Lattice constant a: calculated and measured

BCl (P42/nmc): calculated: HSE06+D3 8.287 Å | lab: 8.09 Å (diffraction)
Mg5Hg3 (P63/mcm): calculated: r2SCAN 8.261 Å; PBE 8.356 Å | lab: 8.26 Å (Mn5Si3 type)
LiOH (P4/nmm): calculated: vdW-DF-cx 3.568 Å; HSE06 3.525 Å; rVV10 3.529 Å; LDA 3.422 Å; r2SCAN 3.518 Å; PBEsol 3.518 Å; BEEF-vdW 3.586 Å; HSE06+D3 3.468 Å | lab: 3.55 Å (PH4I type (B10))
Fe2(SeO3)3 (P63/m): calculated: HSE06 8.045 Å; PBE+U 8.143 Å; r2SCAN+rVV10 7.804 Å; r2SCAN 7.925 Å; PBE0 8.038 Å; PBE 8.145 Å; BEEF-vdW 8.139 Å; r2SCAN+D4 7.838 Å | lab: 7.872 Å (single crystal, single-crystal X-ray diffraction)
KAsF6 (R-3m): calculated: PBEsol 7.453 Å; HSE06 7.529 Å | lab: 7.352 Å (diffraction)
spinel Cd2SnO4: calculated: PBE 9.308 Å; r2SCAN 9.222 Å; PBEsol 9.166 Å | lab: 9.206 Å (cubic spinel)
NaNCO (R3m): calculated: LDA 3.462 Å; r2SCAN 3.561 Å; PBE 3.682 Å; PBEsol 3.608 Å; HSE06 3.647 Å | lab: 3.576 Å
ZrNi5 (F-43m): calculated: LDA 6.54 Å | lab: 6.72 Å
LaNiZn (P-62m): calculated: PBEsol 7.107 Å; PBE 7.285 Å; r2SCAN 7.24 Å | lab: 7.285 Å (single crystal, single-crystal diffraction)
CaCu3Mn4O12 (Im-3): calculated: PBE+U 7.399 Å | lab: 7.241 Å (cubic perovskite-like, X-ray diffraction)
ScCuS2 (P3m1): calculated: HSE06 3.741 Å; r2SCAN 3.734 Å; PBE 3.755 Å; PBEsol 3.702 Å | lab: 3.729 Å (trigonal)
Ta3NiS6 (P6322): calculated: PBEsol 5.704 Å; r2SCAN 5.77 Å | lab: 5.737 Å (ordered 2s-NbS2 superstructure, X-ray powder diffraction)
LiBaSb (P63/mmc): calculated: r2SCAN 4.922 Å; PBEsol 4.877 Å | lab: 4.898 Å (293 K, diffraction)
CoS2 (Pa-3): calculated: LDA 5.34 Å; revPBE 5.548 Å; rev-vdW-DF2 5.48 Å; PBEsol 5.397 Å; r2SCAN 5.524 Å; r2SCAN-L 5.544 Å; AM05 5.377 Å; r2SCAN+D4 5.504 Å | lab: 5.535 Å; 5.523 Å (pyrite); 5.53 Å (cP12); 5.535 Å (pyrite)
L12 TaCo3 (Pm-3m): calculated: PBEsol 3.588 Å; r2SCAN 3.601 Å; PBE 3.633 Å | lab: 3.647 Å (α, fcc); 3.61 Å (α cP4); 3.67 Å (diffraction)
KB3H3 (Fm-3m): calculated: PBEsol 8.69 Å | lab: 8.839 Å (diffraction)